compound, symmetry, case, theory, volume per atom [Å³/atom], lab value
Cs4BeBi2 intermetallic, "R-3m, no. 166", -, DFT (PBEsol), 50.3, -
alpha′-Ag3In, -, -, HSE06 hybrid DFT, 18.7, volume 17.79 Å³/atom (diffraction)
awaruite (Ni3Fe), -, +1.2% (001) biaxial strain, EAM (force field), 11.2, unstrained Ni3Fe (Pm-3m): volume 11.14 Å³/atom (diffraction)
Ca3V2O8 (calcium vanadium oxide), "C2/m, no. 12", -, DFT-LDA, 12.3, -
InGa5B2Sb8, R3m, -3% uniaxial strain along [11-20], MACE-MPA-0+D3(BJ) (machine-learned potential), 26.2, -
TlScF6, R-3, at 20 GPa, DFT (PBEsol), 11.2, -
ZnCdSn2P3As, "P1, no. 1", -, DFT (PBEsol), 24.3, -
CoPt2Al4 intermetallic, "R-3m, no. 166", -, DFT (PBEsol), 14.5, -
Na3H2F, "Immm, no. 71", -, r2SCAN meta-GGA, 13.1, -
monoclinic CaGe2O5, -, -, PET-OMat-S (machine-learned potential), 11.9, CaGe2O5 (P1): volume 11.28 Å³/atom (diffraction)
TiMoS2Se2, "P-6m2, no. 187", -, r2SCAN+rVV10, 19.9, -
CsVN2 (cesium vanadium nitride), "Fd-3m, no. 227", -, PET-OMAD-S (machine-learned potential), 17.7, -
beta-Si3N4, -, -1.5% [11-20] uniaxial strain, GFN1-xTB (tight binding), 11.3, "unstrained Si3N4 (P63/m): volume 10.39 Å³/atom (200 K, diffraction)"
ZrCo2P2 (zirconium cobalt phosphide), "P-3m1, no. 164", -, r2SCAN meta-GGA, 13.9, -
beta-Sn, I41/amd, +2% biaxial strain in the (110) plane, DFT-LDA, 27.4, "unstrained Sn (I41/amd): volume 27.06 Å³/atom (298 K, diffraction)"
Hf2S (hafnium sulfide), "P63/mmc, no. 194", -, MACE-MPA-0 (machine-learned potential), 19.6, -
Cu2In2S3Te, C2, -, r2SCAN+SOC, 23.2, -
TaNb3Ni2, Amm2, -0.8% biaxial strain in the (100) plane, PET-MAD-S 1.6 (machine-learned potential), 15.4, -
Hf4N, Pm-3m, -1.5% uniaxial strain along [001], revTPSS, 17.7, -
Cd6Zn2SSe7, "P3m1, no. 156", +3% (0001) biaxial strain, HISS, 27.6, -
PbMgSnS3 (lead magnesium tin sulfide), "Imm2, no. 44", -, AM05, 23.1, -
NaSnAs (sodium tin arsenide), "P63mc, no. 186", -, PBEsol+D3, 26.1, -
AlGeO3, "P-31m, no. 162", 10 GPa, optPBE-vdW, 11.3, -
Ga4SnSb2Se, I-42m, -, PET-OMAD-S (machine-learned potential), 27.4, -
scheelite-type LuVO4, I41/a, -, PET-OMat-S (machine-learned potential), 11.6, "LuVO4 (I41/amd): volume 12.80 Å³/atom (298 K, diffraction)"
Ca2RhPt3, R-3m, -, optB88-vdW, 18.7, -
SiC, "Imm2, no. 44", -, DFT (PBEsol), 11.2, "SiC (24-layer polytype, R3m): volume 10.37 Å³/atom (diffraction)"
Cr2MoVN4, P3m1, -, TM, 8.7, -
Y3GaO6 (yttrium gallium oxide), "Cmc21, no. 36", 12 GPa, CHGNet 0.3.0+D3(BJ) (machine-learned potential), 12.4, -
Na2YSbTe4, "P2/m, no. 10", -, DFT-LDA, 29.6, -
ZnAgCu intermetallic, "P3m1, no. 156", -, DFT-LDA, 13.5, -
YGaAlAs3 (yttrium gallium aluminum arsenide), "C2221, no. 20", -, HSE06 hybrid DFT, 26.4, -